Computed values

PBE+D3(BJ) run on Mo4SSeTe6 [Pm], +1% [010] uniaxial strain, lateral dimensions fixed (remark: doubtful) finished: CBM effective mass = 0.63 m₀
GGA-PBEsol run on RuFeCTe, atomically thin sheet finished: work function φ = 4.21 eV
revTPSS run on Hf3Co4Ni2Si6 [F222], (001) plane strained biaxially by +0.5% finished: density of states within about 0.4 eV of the Fermi energy = 0.614 states/eV per atom
revTPSS run on BiAlPAs [Pmm2], at 2 GPa (remark: doubtful) finished: density of states within about 0.2 eV of the Fermi energy = 0.185 states/eV per atom
GGA-PBEsol run on SrAl2Si2 [P-3m1] (remark: doubtful) finished: polarization-averaged intraband plasma energy = 2.022 eV, ħω_p,c = 1.331 eV, ρλ product along [001] = 109.1 10⁻¹⁶ Ω m²
PBE+U run on LiCuNiF4 [Imma] finished: ΔHf = -2.18 eV atom⁻¹
LDA run on AlBN2 [P-6m2] finished: atomic volume = 11.3 A^3/atom
MEAM (force field) run on CoAl3 [Pm-3m] finished: atomic volume = 13.8 A^3/atom
GGA-PBE run on KRbVF6 [F-43m] finished: density of states within about 0.2 eV of the Fermi energy = 0.845 states/eV per atom, spin polarization P close to the Fermi level = 100 %, highest spin magnetic moment among all atomic sites = 1.044 Bohr magnetons
rSCAN run on B20 RhSn, +1% [110] uniaxial strain, lateral dimensions fixed (remark: doubtful) finished: density of states within about 0.2 eV of the Fermi energy = 0.234 states/eV per atom
HSE06@PBE run on CdZnSn2O6 [R3], in the CdZnGe2O6 lattice finished: theoretical electronic band gap = 3.76 eV
LDA run on ordered Ba0.5Sr0.5F2 [P4/nmm], (001) plane strained biaxially by +0.5% finished: atomic volume = 16.7 A^3/atom
rev-vdW-DF2 run on PdSeS [Pca21] (remark: doubtful) finished: density of states within about 0.4 eV of the Fermi energy = 0.198 states/eV per atom
GGA-PBE run on LiNbO3-type MgTiO3 (remark: doubtful: it includes the strain energy of another functional's geometry) finished: ΔHf = -2.91 eV atom⁻¹ [measured: MgTiO3 (R-3): formation enthalpy = -1570 kJ/mol (298 K, Kubaschewski's thermochemical tables)]
GGA-PBEsol run on HfTi3Si8 [Amm2], -3% biaxial strain in the (100) plane finished: lattice constant a = 7.291 Å, cell parameter along the b axis = 3.456 Å, unit-cell edge length c = 13.24 Å, ρ_calc = 5.444 g cm⁻³, average nearest-neighbor distance ⟨dNN⟩ = 2.488 Å, shortest Si–neighbor distance in the first coordination shell = 2.373 Å
GGA-PBEsol run on La2TiMnS6 [Fm-3m] finished: magnetic moment per atom = 0.28 μB/atom
MACE-MPA-0 (machine-learned potential) run on In2Ga2PAs3 [R3m] finished: ΔHf = -0.28 eV atom⁻¹
GFN1-xTB (tight binding) run on Pb5CdTe6 [C2/m], +1.5% uniaxial strain along [010] finished: strain energy per atom = 0.994 meV per atom, axial stress under uniaxial loading (tensile positive) = 0.681 GPa
GGA-PBEsol run on SnS2, sheet finished: softest optical mode frequency at q = 0 (negative if unstable) = 197.8 1/cm
GGA-PBEsol run on TaSiC2 [Pmm2] finished: ΔHf = 0.43 eV atom⁻¹
GGA-PBEsol run on Pt2Pd2GeSi3 [Pm], +1% biaxial strain in the (001) plane finished: lattice constant a = 5.668 Å, cell parameter along the b axis = 3.597 Å, unit-cell edge length c = 5.968 Å, ρ_calc = 10.37 g cm⁻³, average nearest-neighbor distance ⟨dNN⟩ = 2.443 Å, shortest Pt–neighbor distance in the first coordination shell = 2.425 Å
PET-OMat-S (machine-learned potential) run on rhombohedral GeTe finished: atomic volume = 28.3 A^3/atom [measured: GeTe (Fm-3m): volume = 27.16 Å³/atom (diffraction)]
PET-OMAD-S (machine-learned potential) run on TiMo3CN3 [P3m1] finished: ΔHf = -0.81 eV atom⁻¹
GGA-PBE run on Ga5As3Sb2 [Cm] finished: lattice constant a = 13.92 Å, cell parameter along the b axis = 4.209 Å, unit-cell edge length c = 10.30 Å, ρ_calc = 5.163 g cm⁻³, average nearest-neighbor distance ⟨dNN⟩ = 2.536 Å, conventional unit-cell parameter β = 119.5 °
PET-MAD-S 1.6 (machine-learned potential) run on Mg2Zn2Se3Te [Cm] finished: VRH shear modulus G = 20.82 GPa, Hill-averaged Young's modulus = 54.82 GPa, VRH Poisson's ratio = 0.317, speed of sound (longitudinal, polycrystalline) = 4.229 km/s, transverse sound velocity vt of the polycrystalline aggregate = 2.191 km/s, Debye temperature from elastic wave velocities = 246.4 K
GFN1-xTB (tight binding) run on AlB5N6 [R32], +1.6% [11-20] uniaxial strain, lateral dimensions fixed finished: mh* (harmonic average over directions) = 1.448 m₀, strain energy per atom = 5.082 meV per atom, axial stress under uniaxial loading (tensile positive) = 9.777 GPa
EAM (force field) run on FeCu3 [P4/mmm], -1.2% biaxial strain in the (001) plane finished: atomic volume = 11.9 A^3/atom
GGA-PBEsol run on Pb5C2Ge3 [I-4m2] finished: ρ_calc = 8.210 g cm⁻³, average nearest-neighbor distance ⟨dNN⟩ = 2.529 Å, lattice constant a = 4.142 Å, unit-cell edge length c = 30.14 Å, mean first-shell distance ⟨R⟩ for the Pb site = 2.534 Å
TPSS run on AgSn2 [I4/mmm] finished: atomic volume = 23.4 A^3/atom
GGA-PBE run on In3PSb2 [I-4m2], (001) plane strained biaxially by +0.5% finished: strain energy per atom = 0.314 meV per atom, mean in-plane normal stress in the tension-positive convention = 0.305 GPa
MACE-MPA-0 (machine-learned potential) run on NbVN2 [Ama2] finished: max. Γ phonon freq. (computed cell) = 638.1 1/cm, energy difference ΔE with respect to the P-6m2 ordered configuration = 28.99 meV per atom
PBE+D3(BJ) run on Bi2Te2Se [R-3m] finished: softest optical mode frequency at q = 0 (negative if unstable) = 41.41 1/cm